DFT results

La4Y2Ge3Se3 (Cm); HSE06; mean density of states in a window of roughly ±0.4 eV centred on E_F 0.213 states/eV per atom
Zr₆CrSb₂ (P6̄2m); r2SCAN; a 7.787 Å; unit-cell parameter c 3.691 Å; mass density 7.220 g/cm3; average nearest-neighbor distance ⟨d_NN⟩ 2.838 Å
BaGdS2 (R-3m), -2.4% biaxial strain in the (0001) plane; LDA; mean density of states in a window of roughly ±0.2 eV centred on E_F 1.083 states/eV per atom; average v_F 2.038 10⁵ m/s; degree of spin polarisation around E_F -72.12 %; maximum local spin moment 6.786 μB
LaPdSb₂ (P4/nmm), keeping the UPdSb₂ lattice; PBEsol+SOC; mean density of states in a window of roughly ±0.4 eV centred on E_F 0.604 states/eV per atom
C40 CrSi₂ (P6₂22), under biaxial strain of -0.75% in the (0001) plane; HSE06; a 4.314 Å; unit-cell parameter c 6.301 Å; mass density 5.305 g/cm3; average nearest-neighbor distance ⟨d_NN⟩ 2.441 Å; shortest Cr–X distance (X in the first shell) 2.443 Å; longest center-to-vertex distance in the Cr coordination polyhedron 2.495 Å [measured: unstrained CrSi2 (P6222): density 4.99 g/cm³ (298 K, X-ray density); unstrained CrSi2 (hexagonal, P6222): a = 4.422, c = 6.351 Å]
Co₃AsO₈ (R3̄m), pressure: 5 GPa; r2SCAN; volume per atom 10 Å³/atom
CSe₂ (P4₂/mnm), pressure: 3 GPa; rVV10; min. optical phonon freq. at Γ (imag. as negative) 52.46 cm-1
Rh₅Ni (Cmmm), keeping the Rh₅Pt lattice; PBEsol+DMFT; largest persistent d-electron local moment in the paramagnet 0.284 μB; highest instantaneous on-site magnetic moment of the d electrons 1.330 μB; effective mass enhancement 1.422
Sr6Pt2Au (P-31m), +2.4% biaxial strain in the (0001) plane; r2SCAN (remark: doubtful: the k-mesh, or the interpolation on it, may be too coarse); mean density of states in a window of roughly ±0.2 eV centred on E_F 0.521 states/eV per atom
Cs2NaZnF6 (Fm-3m), +0.5% biaxial strain in the (111) plane; PBEsol; volume per atom 16 Å³/atom
SnAu (R-3m); PBEsol; mass density 11.77 g/cm3; average nearest-neighbor distance ⟨d_NN⟩ 2.833 Å; a 3.754 Å; unit-cell parameter c 10.95 Å [measured: SnAu (δ, NiAs type, P63/mmc): density 11.74 g/cm³]
MnFeCo6 (Cmmm); HSE06; net magnetization 2.2 Bohr magnetons per atom
TiIrGe (Pnma); PBEsol; computed E_g 0.0 eV [measured: band gap 0 eV (a metal, no gap)]
Ta₅TiGa₂C₂ (Amm2); r2SCAN; formation energy from the elements -0.6 eV per atom
Cu₂SiSe₄ (I4̄2m), (110) plane strained biaxially by +2.4%, remaining dimensions unchanged; HSE06; mean density of states in a window of roughly ±0.2 eV centred on E_F 0.676 states/eV per atom
MnTiVO₄ (Cm), under biaxial strain of +1.6% in the (010) plane; r2SCAN; degree of spin polarisation around E_F -17.74 %; maximum local spin moment 4.377 μB
Cu₂ZnCdGa₂S₆ (P1), under biaxial strain of -2.4% in the (001) plane; r²SCAN+D3(BJ); volume per atom 19 Å³/atom
C₁₆H₁₁ClO (P1), under uniaxial strain of +2.25% in the [010] direction; PET-OMat-S+D3(BJ) (machine-learned potential); volume per atom 10 Å³/atom [measured: unstrained C16H11ClO (P1): volume 10.22 Å³/atom (100 K, diffraction)]
HfZrSe2Te2 (P-3m1); rev-vdW-DF2; volume per atom 28 Å³/atom
ScAgS₂ (P3m1); HSE06; volume per atom 21 Å³/atom
V2MoGe2 (P4/mbm), +2% biaxial strain in the (110) plane, other dimensions held; HSEsol; computed E_g 0.0 eV
ZrSPo (Pnma), under uniaxial strain of +1% in the [100] direction; vdW-DF2; total energy per atom referenced to zero strain 0.561 meV per atom; axial stress under uniaxial loading (tensile positive) 0.644 GPa
Nb3Ta2W3 (Immm); PET-MAD-S 1.6 (machine-learned potential); volume per atom 17 Å³/atom
beta-CsPbBr₃, (001) plane strained biaxially by +2.4%, remaining dimensions unchanged; HSE06; average nearest-neighbor distance ⟨d_NN⟩ 3.199 Å; shortest Br–X distance (X in the first shell) 3.017 Å; longest center-to-vertex distance in the Br coordination polyhedron 3.054 Å
Sr₄MgO₅ (I4/mmm); HSE06; mass density 4.734 g/cm3; average nearest-neighbor distance ⟨d_NN⟩ 2.343 Å; a 3.583 Å; unit-cell parameter c 24.85 Å; avg. NN distance at the O site (6 neighbors) 2.519 Å
MoPt2-type VPt2 (Immm); BEEF-vdW; formation energy from the elements -0.5 eV per atom [measured: formation enthalpy -111.6 kJ/mol (direct synthesis calorimetry at 1473 K)]
V₄CrSi₃ (I4/mcm); SevenNet-0 (machine-learned potential); formation energy from the elements -0.6 eV per atom
La2NiHfO6 (R-3); CHGNet 0.3.0 (machine-learned potential) (remark: not the ground state); volume per atom 13 Å³/atom
Ag₃AuHg₂O₈ (P1̄); r2SCAN (remark: doubtful); hole effective mass (harmonic mean over directions) 3.651 mₑ
BaLaTi₂N₅ (P4/mmm), under uniaxial strain of +1% in the [001] direction; PET-OMat-S (machine-learned potential); total energy per atom referenced to zero strain 0.759 meV per atom; axial stress under uniaxial loading (tensile positive) 1.643 GPa
Ba₂Cu₂Cd₂S₅ (C2/m); r²SCAN+D3(BJ)-ATM; formation energy from the elements -1.3 eV per atom
Zn6Hg2S6TeSe (Imm2); HSE06; longest center-to-vertex distance in the Te coordination polyhedron 2.601 Å